When BaPbO3 (Imma) (+1% uniaxial strain along [100], other dimensions held) is calculated with DFT-r2SCAN (remark: without LO-TO splitting), the highest-frequency Γ mode without LO–TO splitting is 602 cm⁻¹.
We ran DFT (LDA) on TaSF₂ (P4/mmm, #123) (+2% biaxial (001) strain at constant perpendicular cell length) (remark: doubtful) and found that its strain-induced change in total energy is 14.45 meV atom⁻¹.
When WNbC (tungsten niobium carbide) (P3m1, #156) is calculated with AM05, the density of states within about 0.2 eV of the Fermi energy is 0.353 states/eV per atom and the mean Fermi speed is 6.421 10⁵ m/s.
When MgAl₂CGe (P3m1, #156) (under an applied pressure of 1.5 GPa) is calculated with DFT-PBE, the density of states within about 0.2 eV of the Fermi energy is 0.195 states/eV per atom.
When RbAuSe (rubidium gold selenide) (Cmcm, #63) (biaxially strained by +2.4% in the (100) plane) is calculated with GW (G₀W₀@PBEsol), the calculated band gap is 2.90 eV.
When the Pd-In-Al compound PdInAl (F4̄3m, #216) is calculated with DFT-PBE, the ΔHf is -0.43 eV atom⁻¹.
When Fe2Sb3O7 (Cmc21) is calculated with PBE+U, the maximum atom-resolved spin moment is 3.730 μ_B.
When Ge₃Si₃N₈ (P6̄, #174) (+1.5% biaxial (0001) strain at constant perpendicular cell length) is calculated with DFT-PBE, the average electron effective mass is 0.34 m₀.
We ran DFT (LDA) on LuTaO₄ (lutetium tantalum oxide) (P4̄m2, #115) (remark: without LO-TO splitting) and found that its highest-frequency Γ mode without LO–TO splitting is 691 cm⁻¹.
We ran PBE+D3(BJ) on Mo₂S₃Se (P3m1, #156) (under uniaxial strain of -1.5% in the [11̄00] direction) and found that its lowest ω_opt(Γ) (< 0 if imaginary) is 34.30 cm⁻¹.
We ran DFT-PBE on ScAlO₃ (scandium aluminum oxide) (R3c, #161) (under uniaxial strain of -1% in the [11̄00] direction) and found that its calculated band gap is 4.75 eV.
We ran HSE06@PBE on MgHg₂ZnTe₄ (magnesium mercury zinc telluride) (Pm, #6) (under an applied pressure of 3 GPa) and found that its calculated minimum direct band gap is 1.159 eV.
We ran SCAN on Mo₂SSe₃ (P6̄m2, #187) (-1.5% biaxial (0001) strain at constant perpendicular cell length) and found that its calculated minimum direct band gap is 1.166 eV.
We ran rigid-ion Morse (force field) on cubic perovskite BaTiO₃ (under uniaxial strain of -0.8% in the [110] direction) and found that its cell volume per atom is 12.8 Å³ per atom. Measurements on unstrained BaTiO3 (Pm-3m) find a volume of 12.86 Å³/atom (diffraction).
We ran PBE+D3(BJ) on WMo3S8 (Pmm2) (+0.8% biaxial strain in the (001) plane) and found that its calculated band gap is 0.82 eV.
When HgZn₃S₂Se₂ (Amm2, #38) (biaxially strained by -1% in the (010) plane) is calculated with DFT-PBEsol, the hole conductivity effective mass (directional harmonic mean) is 0.195 m₀, the strain-induced change in total energy is 1.896 meV atom⁻¹ and the mean in-plane normal stress in the tension-positive convention is -1.166 GPa.
We ran DFT (LDA) on Sc₇BN₈ (Cmmm, #65) and found that its ΔHf is -1.79 eV atom⁻¹.
We ran HSE06@PBE on vacancy-ordered double perovskite Cs₂PtCl₆ (under uniaxial strain of -0.5% in the [111] direction) and found that its calculated band gap is 3.40 eV. When unstrained Cs2PtCl6 (Fm-3m) is measured, the optical gap is 2.16 eV (powder).
We ran PET-OMat-S (machine-learned potential) on ScNbMnCo (P4mm) and found that its ΔHf is -0.16 eV atom⁻¹.
When fcc Pd (under an applied pressure of 1.5 GPa) is calculated with DFT-r2SCAN, the density of states within about 0.2 eV of the Fermi energy is 2.055 states/eV per atom, the mean Fermi speed is 2.948 10⁵ m/s and the Tm is 1627 K. As measured, Pd (Fm-3m) at ambient pressure has a melting point of 1552 °C (freezing point).
When ε-InSe (+3% biaxial (0001) strain at constant perpendicular cell length) is calculated with PBE+D3(BJ), the lowest ω_opt(Γ) (< 0 if imaginary) is 17.22 cm⁻¹.
We ran vdW-DF2 on RbKMg₂F₆ (rubidium potassium magnesium fluoride) (Fm3̄m, #225) (remark: doubtful) and found that its hole conductivity effective mass (directional harmonic mean) is 2.721 m₀.
When hexagonal Mn₃Ga is calculated with PET-OMat-S (machine-learned potential) (remark: not the ground state), the cell volume per atom is 12.1 Å³ per atom.
We ran DFT-PBE on Rb2NiTe2 (Immm) (+2% uniaxial strain along [010], other dimensions held) (remark: without LO-TO splitting) and found that its highest-frequency Γ mode without LO–TO splitting is 226 cm⁻¹.
We ran PBE+D4 on Sr2AlSbO6 (Fm-3m) and found that its calculated band gap is 1.43 eV.
When YGe₂SbTe₅ (P3m1, #156) is calculated with SCAN, the calculated minimum direct band gap is 0.504 eV.
When KSrCrO₃ (potassium strontium chromium oxide) (Cmce, #64) is calculated with PBE+U, the maximum atom-resolved spin moment is 2.810 μ_B.
When Cu₄VO₄ (copper vanadium oxide) (I4̄, #82) is calculated with PET-OMat-S (machine-learned potential), the lowest ω_opt(Γ) (< 0 if imaginary) is 87.56 cm⁻¹.
When Zn₃Cr₄O₆F₆ (I4̄3m, #217) is calculated with PBE+U, the cell volume per atom is 14.6 Å³ per atom.
When γ-GaSe is calculated with DFT-r2SCAN, the calculated minimum direct band gap is 1.473 eV. Measurements on GaSe (R3m) find a band gap of 2.0 eV.
We ran r²SCAN+D3(BJ) on ZnAl₂GeO₆ (P6̄m2, #187) (under an applied pressure of 3 GPa) and found that its cell parameter a is 3.113 Å, its unit cell dimension c is 11.94 Å, its mass density is 4.774 g/cm^3, its average nearest-neighbor distance is 1.838 Å, its minimum distance from O to its nearest neighbors is 1.797 Å and its longest O–X distance (X = first-shell neighbor) is 1.892 Å.
We ran optB88-vdW on Mo₄S₃Te₅ (Cm, #8) (-3.6% axial strain along [010] at fixed cross-section) and found that its average electron effective mass is 0.63 m₀.